Computed values

[DFT-LDA] AuCu3-type YSn₃ (Pm3̄m): V/N = 24.3 A^3/atom
[GGA-PBEsol] InGaPAs (Pm): V/N = 24.0 A^3/atom
[DFT-LDA] GaAlPSb (Pmm2), +2% biaxial strain in the (010) plane: V/N = 24.5 A^3/atom
[DFT-LDA] TiSiC2 (P3m1), -1.2% biaxial strain in the (0001) plane: computed Eg = 0.93 eV
[rev-vdW-DF2] CuZnO₂ (Pmma): density = 5.332 g/cm3, average nearest-neighbor distance ⟨dNN⟩ = 1.967 Å, unit cell dimension a = 5.510 Å, unit-cell edge length b = 5.526 Å, c-axis length = 3.292 Å, average of the 4 shortest interatomic distances from the Cu site = 1.954 Å
[GGA-PBEsol] MgZn (P6₃/mmc), -1% biaxial strain in the (0001) plane: V/N = 17.3 A^3/atom
[MACE-MPA-0 (machine-learned potential)] Ta₅Co₁₁ (P4mm): V/N = 12.8 A^3/atom
[PBE+U] Gd4PtPb (F-43m): net magnetic moment μ = 5.04 μB/atom
[HSEsol] AgCuS (Cmcm), +1.2% uniaxial strain along [100]: computed Eg = 1.22 eV; vs measured: unstrained AgCuS (room-temperature orthorhombic (beta), Cmc21): band gap 0.9 eV (optical diffuse reflectance)
[PBE+U] rutile CoF₂, -1.5% biaxial strain in the (001) plane: max. atomic spin moment ms = 2.683 μB; vs measured: unstrained CoF2 (rutile, P42/mnm): ordered moment 2.57 μB (powder, for Co, neutron diffraction)
[rev-vdW-DF2] Ge2SbAlTe5 (P3m1), -1% biaxial strain in the (0001) plane: V/N = 28.1 A^3/atom
[rev-vdW-DF2] SnPbI4 (P2/m): computed Eg = 1.89 eV
[vdW-DF2] TiPtTe₄ (P2/m), at 4 GPa: DOS within ~0.2 eV of EF = 0.531 states/eV per atom, spin polarization near the Fermi level = 23.63 %, max. atomic spin moment ms = 0.200 μB
[GGA-PBEsol] sulvanite Cu3NbS4 (P-43m), +2% uniaxial strain along [001]: mh* (harmonic average over directions) = 0.778 mₑ, energy difference ΔE with respect to the unstrained lattice = 2.271 meV per atom, uniaxial stress σ (positive in tension) = 1.924 GPa
[GGA-PBEsol] Ruddlesden–Popper Ba₃Zr₂O₇, +4.5% shear strain between [110] and [001]: computed Eg = 3.08 eV
[r²SCAN] EuSi3 (P4/mmm): net magnetic moment μ = 0.00 μB/atom